Calculated properties

Q: What does LDA give for CoTi2Si (space group #216) (+1% biaxial strain in the (001) plane)?
A: The V/N is 13 Å3/atom.

Task: estimate the MACE-MPA-0 (machine-learned potential) result for copper(II) sulfide (CuS) (space group #131) (-1% uniaxial strain along [110]).
Answer: V/N 18 Å3/atom
Measurements on unstrained CuS (P63/mmc) find a volume of 17.01 Å³/atom (diffraction).